| compound | symmetry | system | method | remark | result | experiment |
|---|---|---|---|---|---|---|
| perovskite MgGeO3 | Pnma | - | LAK | - | median ħω of optical transitions 11.86 eV | - |
| MgCeNi2P2 | P-3m1 | - | r2SCAN | - | density of electronic states g(E) within roughly 0.2 eV on either side of the Fermi level 0.539 states/eV per atom; isotropic shear modulus μ (Hill approximation) 52.33 GPa; modulus of elasticity (Hill average) 134.4 GPa; elastic stiffness constant C11 252.5 GPa; elastic stiffness constant C12 105.8 GPa; elastic stiffness constant C13 73.52 GPa | - |
| C10H6F2N4 | P-1 | - | r2SCAN+D3(BJ) | doubtful: the cell isn't fully relaxed | calculated band gap 1.69 eV | - |
| CaGaSn | P63/mmc | - | optB88-vdW | doubtful: it includes the strain energy of another functional's geometry | formation enthalpy -0.57 eV atom⁻¹ | - |
| Ag2NiAu | P4/mmm | at 3 GPa | PBEsol | - | volume per atom 14.8 Å3/atom | - |
| BaSrZr2O6 | Amm2 | under biaxial strain of -2% in the (100) plane | mBJ | doubtful: the result may have an error that comes from the set-up or the analysis | electron band mass 0.58 m_0 | - |
| YScTi2V2Ir4 | C222 | -4.5% (001) biaxial strain, out-of-plane dimension fixed | r2SCAN | - | density of electronic states g(E) within roughly 0.2 eV on either side of the Fermi level 0.589 states/eV per atom; E(ε) − E(0) 100.6 meV/atom; average in-plane stress (tensile positive) -21.95 GPa | - |
| VFe2 | Fd-3m | - | PBEsol+SOC | doubtful | net magnetic moment μ 0.30 μB per atom | - |
| Fe3CoPtNi7 | Pmmm | under biaxial strain of +0.5% in the (001) plane | HSE06 | - | density of electronic states g(E) within roughly 0.4 eV on either side of the Fermi level 0.198 states/eV per atom; spin polarisation near the Fermi level -3.40 %; maximum site-projected spin moment 3.527 Bohr magnetons; E(ε) − E(0) 0.412 meV/atom; average in-plane stress (tensile positive) 1.075 GPa | - |
| PbSi7C3Ge5 | R3m | - | PET-MAD-S 1.6 (machine-learned potential) | - | bulk modulus B 93 GPa | - |
| Mg2CuScS4 | I-42m | - | r2SCAN | - | volume per atom 21.8 Å3/atom | - |
| Mn4N | Pm-3m | under biaxial strain of -1.5% in the (110) plane | r2SCAN | - | density of electronic states g(E) within roughly 0.2 eV on either side of the Fermi level 0.847 states/eV per atom; spin polarisation near the Fermi level -53.48 %; maximum site-projected spin moment 3.950 Bohr magnetons | unstrained Mn4N (Pm-3m): ordered moment = 0.9 μB (for Mn, face-centre site) |
| Ca2NiN2 | C2/m | -0.5% strain applied along the [010] axis | r2SCAN+rVV10 | - | volume per atom 14.8 Å3/atom | unstrained Ca2NiN2 (I4/mmm): volume = 15.56 Å³/atom (297 K, diffraction) |
| CoAg5 | P4/mmm | - | EAM (force field) | - | frequency of the lowest Γ-point optical mode (negative values denote imaginary frequencies) 58.53 1/cm | - |
| La2PdPtAl2N2 | P21/m | - | PET-OMat-S (machine-learned potential) | - | formation enthalpy -1.18 eV atom⁻¹ | - |
| NbAlCo2 | Amm2 | - | PET-OMat-S (machine-learned potential) | - | isotropic shear modulus μ (Hill approximation) 73.78 GPa; modulus of elasticity (Hill average) 193.8 GPa; ν_VRH 0.313; longitudinal wave speed cL in a polycrystal 6.041 km s⁻¹; S-wave velocity of the polycrystalline material 3.152 km s⁻¹; elastic Debye temperature θD 443.2 K | - |
| GaScAl2N4 | I-4m2 | - | SCAN | - | electron band mass 0.32 m_0 | - |
| TaNbAgCo3 | R3m | - | MACE-MPA-0 (machine-learned potential) | - | formation enthalpy 0.15 eV atom⁻¹ | - |
| Ca2In | Cmcm | at p = 3 GPa | HSE06 | - | calculated band gap 0.00 eV | - |
| Nb2VPt | P42/mmc | FM ordering | HSEsol | - | net magnetic moment μ 0.24 μB per atom | - |
| MoCo3B2 | P6/mmm | on the lattice of NbCo3B2 | HSE06 | doubtful | density of electronic states g(E) within roughly 0.2 eV on either side of the Fermi level 0.265 states/eV per atom | - |
| ZrSnS2Se2 | - | sheet, +0.5% biaxial strain in its plane | r2SCAN | doubtful | IP 6.47 eV | - |
| BaOsFeO6 | P312 | - | PET-OMat-S (machine-learned potential) | - | volume per atom 15.5 Å3/atom | - |
| In2Al4P3Sb3 | P3m1 | - | HSE06 | - | calculated band gap 0.28 eV | - |
| HfTaO4 | P-421m | - | HSE06 | - | calculated band gap 0.00 eV | - |
| B2 CaTe | - | at p = 1 GPa | MS-B86bl | - | volume per atom 30.2 Å3/atom | CaTe (Fm-3m) at ambient pressure: volume = 31.93 Å³/atom (diffraction) |
| Li3MgO | Pm-3m | - | r2SCAN | - | calculated band gap 0.00 eV | - |
| MnPd2PtNi4 | P4/mmm | - | r2SCAN | - | volume per atom 12.8 Å3/atom | - |
| NbAu2 | P6/mmm | under biaxial strain of +2% in the (0001) plane | PBEsol | doubtful | mean Fermi speed 5.513 10⁵ m/s | - |
| Pb4CGe3 | P3m1 | - | SevenNet-l3i5 (machine-learned potential) | doubtful: it relaxed to a cell whose proportions differ from the given one's by over 8% | bulk modulus B 43 GPa | - |
| Nb3Cr2 | I4/mmm | - | r2SCAN | - | density 8.299 g/cm3; mean distance to the closest neighbouring atom 2.657 Å; unit-cell edge length a 3.111 Å; cell parameter along the c axis 15.82 Å; avg. 1NN shell distance (Nb site) 2.870 Å | - |
| Ca2Ti2As2OCl2 | I4/mmm | under biaxial strain of -1.5% in the (001) plane | PET-OMat-S (machine-learned potential) | - | volume per atom 19.1 Å3/atom | - |